{"formula": "NaLaTi2O6 (sodium lanthanum titanate)", "sg": "Amm2", "xc": "DFT-HSE06", "calculated lowest direct bandgap [eV]": 3.971}
{"formula": "alpha-HScO2", "xc": "DFT-HSE06", "calculated lowest direct bandgap [eV]": 6.521}
{"formula": "CaZn2P2", "sg": "P-3m1", "case": "+3% equibiaxial strain in (10-10)", "xc": "PBE0", "calculated lowest direct bandgap [eV]": 2.578}
{"formula": "SrAl2TiO6", "sg": "R32", "xc": "DFT-PBEsol", "calculated lowest direct bandgap [eV]": 2.017}
{"formula": "BaSrP4O12", "sg": "P2/m", "xc": "DFT-PBEsol", "calculated lowest direct bandgap [eV]": 5.269}
{"formula": "α-CaAlF5", "sg": "C2/c", "case": "+1.5% shear strain between [001] and [010]", "xc": "PBE+D3(BJ)", "calculated lowest direct bandgap [eV]": 7.117}
{"formula": "MgTe3", "sg": "P-42_1m", "xc": "HSE06@PBE", "calculated lowest direct bandgap [eV]": 1.134}
{"formula": "Li2BiCl5", "sg": "I4/m", "xc": "DFT (LDA)", "calculated lowest direct bandgap [eV]": 2.103}
{"formula": "ScAlBN3", "sg": "P3m1", "xc": "r²SCAN0", "calculated lowest direct bandgap [eV]": 5.120}
{"formula": "InGaAl2O6", "sg": "R3", "xc": "PBE0@PBE", "calculated lowest direct bandgap [eV]": 5.231}
{"formula": "ramsdellite-type titanium dioxide", "lab value": "TiO2 (anatase, I41/amd): smallest direct gap = 3.98 eV (experiment quoted from earlier work)", "xc": "DFT-PBE", "calculated lowest direct bandgap [eV]": 2.627}
{"formula": "In4GaAlP6", "sg": "Cm", "case": "uniaxial strain ∥ [100]: -1.5%", "xc": "DFT-PBEsol", "calculated lowest direct bandgap [eV]": 0.995}
{"formula": "ScIn2GaO6", "sg": "R3", "case": "+2% equibiaxial strain in (0001)", "xc": "WC", "calculated lowest direct bandgap [eV]": 2.070}
{"formula": "AlIn2Ga3N6", "sg": "Cm", "case": "+1.5% uniaxial strain along [100], other dimensions held", "xc": "GLLB-SC", "calculated lowest direct bandgap [eV]": 1.869}
{"formula": "filled skutterudite CeFe4P12", "lab value": "band gap = 0.15 eV (optical spectroscopy)", "xc": "DFT-r2SCAN", "calculated lowest direct bandgap [eV]": 0.664}
{"formula": "GaAl3B2N6", "sg": "Cm", "xc": "PBE0@PBE", "calculated lowest direct bandgap [eV]": 4.127}
{"formula": "Cd2SSe", "sg": "P3m1", "xc": "GW (G₀W₀@PBEsol)", "calculated lowest direct bandgap [eV]": 1.383}
{"formula": "MgSn3O4", "sg": "P4mm", "case": "external pressure of 8 GPa", "xc": "HSE06@PBE", "calculated lowest direct bandgap [eV]": 1.886}
{"formula": "SrGaGeH", "sg": "P3m1", "xc": "HSE06@PBE", "calculated lowest direct bandgap [eV]": 0.830}
{"formula": "HfZr2O6", "sg": "P-3m1", "xc": "HSE06@PBE", "calculated lowest direct bandgap [eV]": 5.543}
{"formula": "MoSSe", "sg": "P3m1", "xc": "HSE06@PBE", "calculated lowest direct bandgap [eV]": 1.121}
{"formula": "Bi2SeTe2", "case": "sheet", "xc": "DFT-PBEsol", "calculated lowest direct bandgap [eV]": 1.176}
{"formula": "rutile germanium dioxide", "case": "uniaxial strain ∥ [110]: +1.5%, transverse dimensions constant", "lab value": "unstrained GeO2 (rutile, P42/mnm): band gap = 4.68 eV (10 K, optical absorption)", "xc": "HSE06+D3(BJ)", "calculated lowest direct bandgap [eV]": 2.912}
{"formula": "Si2GeO6", "sg": "C222", "case": "-2% equibiaxial strain in (010)", "xc": "DFT (LDA)", "calculated lowest direct bandgap [eV]": 4.496}